NiPt (P6̄m2) / vdW-DF-cx / density of states within about 0.2 eV of the Fermi level: 1.833 states/eV per atom / mean Fermi velocity: 2.415 10⁵ m/s / spin polarisation near the Fermi level: -75.48 % / largest spin moment on one atom: 0.806 μB; vs experiment: Ni0.5Pt0.5 (alloy, Fm-3m): ordered moment 0.28 μB (for Ni, magnetic diffuse neutron scattering)